DFT results

Task: estimate the HSE result for FeLa4O8 (space group Cmmm).
Answer: calculated band gap 3.4 eV

Task: estimate the r²SCAN result for GaPtCa2O6 (space group P21/c).
Answer: shear modulus G 75.5 GPa, elastic modulus 199 GPa, Poisson's ratio (μ) 0.32, D_calc 6.52 g/cc, B 180 GPa and universal anisotropy index (5G_V/GR + KV/KR − 6) 0.14

Task: estimate the r²SCAN result for Ti2GaAl (space group P4/mmm).
Answer: C11 196 GPa, C12 87.6 GPa, C13 88.7 GPa, C33 199 GPa, C44 121 GPa and C66 74.8 GPa

Q: What does r²SCAN give for V2MoCr3 (space group Cmmm)?
A: The average volume per atom is 13 Å³/atom.

Task: estimate the r²SCAN result for Sr2Rh4GeBi3 (space group P-4m2).
Answer: ωp 3.97 eV, r.m.s. Fermi speed 4.95 ×10⁵ m/s, product of resistivity and mean free path 16.0 ×10⁻¹⁶ Ω m², smallest principal plasma frequency 2.86 eV, highest plasma frequency ωp in any direction 4.42 eV and best-axis ρλ 12.4 ×10⁻¹⁶ Ω m²

Task: estimate the r²SCAN result for Mo6NbTi (space group Amm2).
Answer: calculated band gap 0.0 eV

Task: estimate the r2SCAN+rVV10 result for HgGeS (space group Pmmn).
Answer: C11 52.3 GPa, C12 14.5 GPa, C13 21.8 GPa, C22 102 GPa, C23 -5.5 GPa and C33 34.9 GPa

Task: estimate the r2SCAN+rVV10 result for AuBi2F12 (space group P-1).
Answer: magnetic moment 0.0 Bohr magnetons per atom

Task: estimate the r2SCAN + spin-orbit coupling result for CaH3SBr3 (space group Cm).
Answer: valence-band spin splitting Δv 5 meV, linear spin-splitting coefficient for holes 0.12 eV Å and spin splitting ΔCB 0.00 meV

Task: estimate the r²SCAN result for InNiMg (space group Fddd).
Answer: mean Mg Bader volume 7.0 Å^3, mean Ni Bader volume 21.3 Å^3 and mean In Bader volume 23.2 Å^3

In experiments on Co(SCN)2 (C2/m), the band gap is 3.2 eV (powder, diffuse reflectance).
Q: What does r2SCAN+rVV10 give for Co(SCN)2 (space group C2/m)?
A: The calculated band gap is 0.3 eV.

Task: estimate the r2SCAN+U shifted to the HSE06 gap result for Mo2VInO8 (space group P-3m1).
Answer: static index of refraction (electronic only) 2.05, optical dielectric constant 4.19, n(589 nm) 2.13, zero-frequency electronic birefringence Δn(0) 0.014, birefringence Δn at 589 nm 0.037 and Abbe no. 16